Computed values

DFT-PBEsol predicts that the (100) face of ordered W$_{0.5}$Mo$_{0.5}$InAs (No. 12) (9.3 Å film) has an E$_{vac}$ − E$_{F}$ of 4.13 eV.

hybrid DFT (HSE06) predicts that an atomically thin sheet of Bi1 Sb1 Se1 Te2 (No. 160) (3 layers) (remark: doubtful) has an ionisation energy of 4.89 eV.

PET-OMat-S (machine-learned potential) predicts that the (101) face of nickel monosulfide (NiS) (No. 131) (8.5 Å film) has a surface energy per unit area of 0.69 J m-2.

DFT-PBEsol predicts that a neutral tungsten vacancy defect (VW) (site 3 of 3) in S8 Ta1 W3 (No. 25) (24-atom cell) has a N(E) within ~0.4 eV of E$_{F}$ of 0.527 states/eV per atom.

DFT-PBE gives Y2Sc3InN6 (Cm) a calculated maximum gap around the Fermi energy of 0.637 eV and a calculated gap between the highest occupied and lowest unoccupied levels of 0.637 eV.

DFT-PBE predicts that ordered Ga$_{0.75}$Al$_{0.25}$As (No. 38) has a lattice constant a of 4.077 Å, a lattice constant b of 8.145 Å and a lattice parameter c of 11.50 Å.

HSE06@PBE predicts that an atomically thin sheet of bismuth(III) telluride (Bi$_{2}$Te$_{3}$) (No. 166) (3 layers) has a calculated band gap of 0.72 eV. As measured, Bi2Te3 (rhombohedral tetradymite, R-3m) has a band gap of 0.14 eV (film, 10 layers, 300 K, ARPES).

DFT (LDA) predicts that a neutral Te vacancy (next to 3 Sb) in a sheet of SbInSeTe2 (35-atom cell) (remark: doubtful) has an ionisation energy of 4.83 eV.

DFT-PBE predicts that the (010) surface of Zn2SnO4 (Pbam) (14.6 Å film) has an E$_{vac}$ − E$_{CBM}$ of 4.99 eV. Experimentally, Zn2SnO4 (Fd-3m) has an electron affinity of 4.1 eV.

DFT-PBEsol predicts that the (010) surface of TiCoSi (Pnma) (3.7 Å film) has a surface energy per unit area of 2.58 J m-2.

DFT-PBEsol predicts that Zn substituting for Pt (site 2 of 2) in Pt2GeSi (P21/m) (6.25% Zn) has a N(E) within ~0.4 eV of E$_{F}$ of 0.288 states/eV per atom.

DFT (r2SCAN) predicts that a neutral Si-on-Cr antisite in a sheet of CrSiTe3 (30-atom cell) has a thickness d from the bottommost to the topmost atom of 3.494 Å, a mean radial displacement of the defect's first coordination shell (positive outward) of 0.047 Å and a maximum atomic displacement in the host lattice of 0.050 Å.